Formula	Symmetry	System	observed	Method	Result
MgSnO₂	P2₁/m	+0.5% uniaxial strain along [010]	-	DFT-PBEsol	lattice parameter a 4.977 angstrom; b-axis lattice constant 3.526 angstrom; lattice parameter c 7.457 angstrom; density 4.563 g cm⁻³; ⟨d_NN⟩ 2.035 angstrom; shortest Mg–neighbor distance in the first coordination shell 1.994 angstrom
Fe₂CoNi	P2/m	-	-	DFT-PBE	lattice parameter a 2.455 angstrom; b-axis lattice constant 3.987 angstrom; lattice parameter c 4.740 angstrom; density 8.330 g cm⁻³; ⟨d_NN⟩ 2.439 angstrom; β angle of the conventional unit cell 99.84 degrees
In₂PAs	P2₁3	-	-	DFT-PBE	lattice parameter a 7.423 angstrom; density 5.449 g cm⁻³; ⟨d_NN⟩ 2.597 angstrom
Si5C3Ge2	I-4m2	-0.8% biaxial strain in the (001) plane	-	DFT-PBEsol	lattice parameter a 3.287 angstrom; lattice parameter c 25.28 angstrom; density 3.912 g cm⁻³; ⟨d_NN⟩ 2.007 angstrom; shortest Ge–neighbor distance in the first coordination shell 2.321 angstrom; longest Ge–neighbour distance in the first coordination sphere 2.323 angstrom
LaZn₂	Imma	at 6 GPa	LaZn2 (Imma): a = 4.689, b = 7.638, c = 7.593 Å (diffraction, on the paper's own axes)	DFT (r2SCAN)	lattice parameter a 4.559 angstrom; b-axis lattice constant 7.644 angstrom; lattice parameter c 6.801 angstrom; density 7.557 g cm⁻³; ⟨d_NN⟩ 2.681 angstrom; shortest Zn–neighbor distance in the first coordination shell 2.480 angstrom
Hf₆TaNbC₈	C2/m	-3% biaxial strain in the (001) plane	-	DFT (r2SCAN)	lattice parameter a 20.66 angstrom; b-axis lattice constant 3.147 angstrom; lattice parameter c 5.706 angstrom; density 12.94 g cm⁻³; ⟨d_NN⟩ 2.240 angstrom; shortest Hf–neighbor distance in the first coordination shell 2.252 angstrom
monoclinic Co₃Se₄	-	-	a = 12.1, b = 3.57, c = 6.18 Å (powder, diffraction, on the paper's own axes); Co3Se4 (bornhardtite, Fd-3m): density 6.17 g/cm³	DFT-PBEsol	lattice parameter a 11.53 angstrom; b-axis lattice constant 3.518 angstrom; lattice parameter c 6.051 angstrom; density 7.643 g cm⁻³; ⟨d_NN⟩ 2.344 angstrom; β angle of the conventional unit cell 119.3 degrees
Ta₃FeS₆	P6₃22	-1.5% uniaxial strain along [0001]	unstrained Ta3FeS6 (ordered 2s-NbS2 superstructure, P6322): a = 5.739, c = 12.289 Å (X-ray powder diffraction)	DFT-PBEsol	lattice parameter a 5.677 angstrom; lattice parameter c 11.26 angstrom; density 8.356 g cm⁻³; ⟨d_NN⟩ 2.314 angstrom; shortest Ta–neighbor distance in the first coordination shell 2.437 angstrom; longest Ta–neighbour distance in the first coordination sphere 2.474 angstrom